Computed values

Within GGA-PBEsol, monoclinic Lu3LaN2Se2F2 (space group Cm, no. 8) ((010)-plane biaxial strain: -1%) is found to have a volume of 18 Å³/atom.
hexagonal titanium(II) selenide (space group P63/mmc, no. 194) was studied in HSE, where its lowest optical phonon at the zone centre (negative if imaginary) equals 177.0 cm⁻¹.
Within GGA-PBEsol, rhombohedral CsCl3 (space group R-3m, no. 166) is found to have an electron effective mass of 0.92 m_e.
Within HSE, Ge4Se3Te (space group Cmmm) is found to have a volume of 23 Å³/atom.
cubic RuCrTa2 (space group Fm-3m, no. 225) was studied in GGA-PBEsol, where its bulk modulus equals 264 GPa.
Within GGA-PBEsol, hexagonal RhTiP (space group P-62m, no. 189) is found to have a density of states within about 0.2 eV of the Fermi level of 0.550 states/eV per atom, a shear modulus (Hill average) of 107.0 GPa, a Young's modulus (Hill average) of 277.1 GPa, an elastic constant C11 of 378.3 GPa, an elastic constant C12 of 159.6 GPa and an elastic constant C13 of 156.9 GPa.
Within SevenNet-l3i5 (machine-learned potential), tetragonal Sn2AuBaGe (space group I4mm, no. 107) is found to have a formation energy of -0.5 eV/atom.
cubic Cu2Si (space group Fm-3m, no. 225) (same cell size and shape as Cu2Ge) was studied in WC (remark: without LO-TO splitting), where its highest zone-center phonon equals 289 cm-1.
Within GGA-PBEsol, trigonal W3Ta2TiN6 (space group P3m1, no. 156) is found to have a lowest optical phonon at the zone centre (negative if imaginary) of 59.45 cm⁻¹.
Within rev-vdW-DF2, trigonal Al3GaP3Sb (space group P3m1, no. 156) is found to have an elastic constant C44 of 32.01 GPa, a Poisson's ratio (Hill average) of 0.265, a Vickers hardness (empirical estimate) of 5.850 GPa, a longitudinal speed of sound in a polycrystal of 6.054 km/s, a transverse speed of sound in a polycrystal of 3.424 km/s and an elastic Debye temperature of 398.9 K.
Within HSE, tetragonal Ni2Zr2Ca (space group I4/mmm, no. 139) (same cell size and shape as CaZr2Ir2) (remark: without LO-TO splitting) is found to have a highest zone-center phonon of 203 cm-1.
Within HSE, LiAgIn2S4 (space group I-4) is found to have a formation energy of -0.8 eV/atom.
cubic InSn3O (space group Pm-3m, no. 221) (+2% equibiaxial strain in (001), other strain components zero) was studied in r²SCAN, where its density of states within about 0.2 eV of the Fermi level equals 0.381 states/eV per atom, its energy relative to the unstrained cell equals 7.513 meV/atom and its mean in-plane stress, positive in tension equals 2.538 GPa.
Within HSE, SrPbFeBiO6 (space group F-43m) (remark: not the ground state) is found to have a largest spin moment on one atom of 4.157 μB.
triclinic ordered Ta0.5Nb0.5W5 (space group P-1, no. 2) was studied in HISS, where its calculated band gap equals 0.0 eV.
Within MACE-MPA-0 (machine-learned potential), TiAs (space group P-6m2) (-2% biaxial strain in the (0001) plane) is found to have a volume of 17 Å³/atom.
Within GGA-PBEsol, orthorhombic ZnAg2O2 (space group Ibam, no. 72) is found to have a formation energy of -0.5 eV/atom.
Na2ZnGeSe4 (space group Pc) was studied in optB88-vdW (remark: doubtful: it includes the strain energy of another functional's geometry), where its formation energy equals -0.7 eV/atom.
hexagonal Al2Ni3Ca (space group P6/mmm, no. 191) (under an applied pressure of 2 GPa) was studied in r²SCAN (remark: without LO-TO splitting), where its highest zone-center phonon equals 401 cm-1.
Within HSE06+D3(BJ), hexagonal titanium disulphide (space group P63mc, no. 186) (remark: without LO-TO splitting) is found to have a highest zone-center phonon of 439 cm-1.
Within GGA-PBEsol, Mg3AlGaO6 (space group R3m) is found to have a static dielectric constant of 12.
Within PET-OMat-S (machine-learned potential), orthorhombic Sn2AgNi2Pd (space group Cmmm, no. 65) ((100)-plane biaxial strain: +0.8%) is found to have a lowest optical phonon at the zone centre (negative if imaginary) of 26.58 cm⁻¹.
Within r2SCAN+rVV10, tetragonal Sn2HgMgAs4 (space group I-4, no. 82) is found to have a formation energy of -0.2 eV/atom.
TiPd2Zn (space group I4/mmm) was studied in WC (remark: doubtful: it includes the strain energy of another functional's geometry), where its formation energy equals -0.6 eV/atom.
Within LDA (VWN), cubic ZnMn3C (space group Pm-3m, no. 221) is found to have a density of states within about 0.4 eV of the Fermi level of 0.843 states/eV per atom, a spin polarisation near the Fermi level of -34.86 % and a largest spin moment on one atom of 2.313 μB. Experiment gives ZnMn3C (Pm-3m) an ordered moment of 1.3 μB (powder, for Mn, 295 K, neutron diffraction).
A15 PtV3 (space group Pm-3n, no. 223) (+0.75% axial strain in the [110] direction) was studied in HISS, where its calculated band gap equals 0.0 eV. As measured, unstrained PtV3 (Pm-3n) has a band gap of 0 eV (a metal, no gap).
Within r²SCAN, tetragonal ordered BeSe0.25Te0.75 (space group P-4m2, no. 115) (under an applied pressure of 2 GPa) (remark: without LO-TO splitting) is found to have a highest zone-center phonon of 568 cm-1.
Within r²SCAN, orthorhombic SrSbNO2 (space group Ima2, no. 46) is found to have a volume of 13 Å³/atom.
Within mBJ, cubic Al2PdF6 (space group Fm-3m, no. 225) is found to have an electron effective mass of 2.63 m_e.
hexagonal Ga3Cu2Sr (space group P6/mmm, no. 191) was studied in LDA, where its formation energy equals -0.3 eV/atom.
tetragonal PtRu (space group P4/mmm, no. 123) was studied in AM05, where its density of states within about 0.2 eV of the Fermi level equals 1.350 states/eV per atom and its mean Fermi velocity equals 4.945 10⁵ m/s.
orthorhombic HgCd2SeTe2 (space group Imm2, no. 44) was studied in WC, where its calculated band gap equals 0.0 eV.